DFT results

We ran at 1064 nm, r2SCAN carried to HSE06's gap by Miller's rule on CsSbAsF$_{7}$ (space group P1, #1) (wavelength: 1064) and found that its largest effective nonlinear optical coefficient d$_{eff}$ under phase matching at 1064 nm is 0.70 pm/V, its phase-matched figure of merit d_eff²/n³ at 1064 nm is 0.14 pm²/V², its d$_{powder}$(1064 nm) is 1.32 pm/V and its maximum SHG coefficient d for parallel pump and harmonic polarizations at 1064 nm is 2.59 pm/V.
When PdZr$_{2}$Se$_{2}$S$_{2}$ (space group Pm, #6) is calculated with vdW-DF3-opt2, the ρ$_{calc}$ is 5.50 g/cm3 and the energy relative to competing phases is 27 meV atom⁻¹.
When Rb$_{4}$K$_{6}$Tl$_{5}$Cl$_{15}$ (space group Immm, #71) is calculated with r2SCAN+rVV10, the ρ$_{calc}$ is 3.66 g/cm3, the energy relative to competing phases is 16 meV atom⁻¹ and the cohesive energy of the solid is 3.26 eV atom⁻¹.
We ran PBEsol, at 300 K with vibrations on Th$_{3}$Bi$_{4}$ (space group I-43d, #220) and found that its atomic volume at 300 K with phonon contributions (PBEsol) is 31.21 Å³ per atom.
We ran r2SCAN on Li$_{4}$UO$_{5}$ (space group I4/m, #87) and found that its mean atomic volume is 10 Å³ per atom.
We ran HSE06 on CuCd$_{4}$PS$_{3}$ (space group P3m1, #156) and found that its theoretical smallest valence-to-conduction band separation at the same k-point is 0.15 eV, its ρ$_{calc}$ is 5.06 g/cm3 and its energy relative to competing phases is 18 meV atom⁻¹.
When Li$_{2}$(N$_{3}$)Cl (space group C2/m, #12) is calculated with r2SCAN, the ρ$_{calc}$ is 1.89 g/cm3 and the energy relative to competing phases is 46 meV atom⁻¹.
When Li$_{6}$NiCo$_{2}$O$_{6}$F$_{3}$ (space group P2$_{1}$/c, #14) is calculated with r2SCAN+U, the ρ$_{calc}$ is 4.26 g/cm3 and the energy relative to competing phases is 4 meV atom⁻¹.
When CsBrF$_{6}$ (cesium hexafluorobromate) (space group R-3, #148) is calculated with r2SCAN, the mean atomic volume is 18 Å³ per atom. In experiments on CsBrF6 (R-3), the volume is 17.48 Å³/atom (diffraction).
We ran r2SCAN on Gd$_{3}$Co$_{7}$Ni$_{2}$B$_{6}$ (space group Cmmm, #65) and found that its heat of formation is -0.4 eV atom⁻¹.
When Y3As2Te (space group P-3m1) (pair: As Te) is calculated with PET-MAD, in a cluster expansion on structures that the potential relaxed and DFT didn't, the order–disorder transition temperature from an MLIP-based cluster expansion is 510 K, the complete disordering temperature (MLIP-based cluster expansion) is 520 K, the fraction of antisite defects at 1000 K (ML potential cluster expansion) is 66.7 % and the E$_{ord}$ (MLIP-CE) is 20 meV atom⁻¹.
We ran optB88-vdW on LiMgRh (space group P-6m2, #187) and found that its ρ$_{calc}$ is 5.05 g/cm3 and its DOS at the Fermi level is 0.70 per eV per atom.
When Rb$_{2}$KO(NO$_{2}$) (space group I4cm, #108) is calculated with r2SCAN+rVV10, the η$_{Q}$(K) is 0.00 and the ³⁹K quadrupolar coupling constant is 13.38 MHz.
When BiInSe$_{2}$ (space group R-3m, #166) is calculated with r2SCAN+rVV10, the net magnetization is 0.0 Bohr magnetons per atom.
When Ac$_{2}$O$_{2}$Te (space group I4/mmm, #139) is calculated with r2SCAN+rVV10, the hole effective mass in the heaviest direction is 2.76 mₑ, the energy separation between the highest and second-highest valence bands at the VBM k-point is 0.83 eV, the minimum energy separation to the next conduction band for states near the CBM is 0.40 eV, the closest approach in energy of the top valence band to the next lower band around the VBM is 0.00 eV, the absolute CBM offset between spin channels is 0.00 eV and the magnitude of the exchange splitting of the valence band edge is 0.00 eV.
We ran r2SCAN on LiCaOsH6 (space group I-4m2) and found that its frequency of the highest optical mode at q = 0 neglecting LO–TO splitting is 2026 cm⁻¹ and its frequency of the lowest-lying optical mode is -953 cm⁻¹.